formula & space group & method & result & experiment \\
\hline
ordered LiMg₀.₄Cd₀.₆P & I-4m2, #119 & HSE06 hybrid DFT & theoretical energy band gap 2.02 eV & - \\
perovskite H₃KMg & - & r2SCAN meta-GGA & average volume per atom 12.7 A^3/atom & volume = 13.04 Å³/atom (diffraction) \\
BeNi₃Sc₂ & P6₃/mmc, #194 & r2SCAN meta-GGA & volumetric mass density 5.81 g/cm^3; formation energy ΔEcp relative to the most competing phases -15 meV/atom; cohesive energy (E_coh) 4.78 eV per atom; DOS at the Fermi level 0.59 per eV per atom & - \\
F₄KMn & P2/c, #13 & r2SCAN+rVV10 & theoretical smallest valence-to-conduction band separation at the same k-point 2.37 eV & - \\
BeC₂CaO₆ & C222₁, #20 & r2SCAN meta-GGA & volumetric mass density 2.14 g/cm^3; formation energy ΔEcp relative to the most competing phases 28 meV/atom; cohesive energy (E_coh) 6.03 eV per atom & - \\
AgI₃Zn & Cm, #8 & r2SCAN+rVV10 & volumetric mass density 5.31 g/cm^3; formation energy ΔEcp relative to the most competing phases 19 meV/atom; cohesive energy (E_coh) 2.33 eV per atom & - \\
CeFeO₃ orthoferrite & - & r2SCANh & largest local moment 3.92 μB; saturation magnetization 0.00 T & - \\
CuCrO4 & Cmcm & DFT (PBE) & theoretical smallest valence-to-conduction band separation at the same k-point 0.67 eV & - \\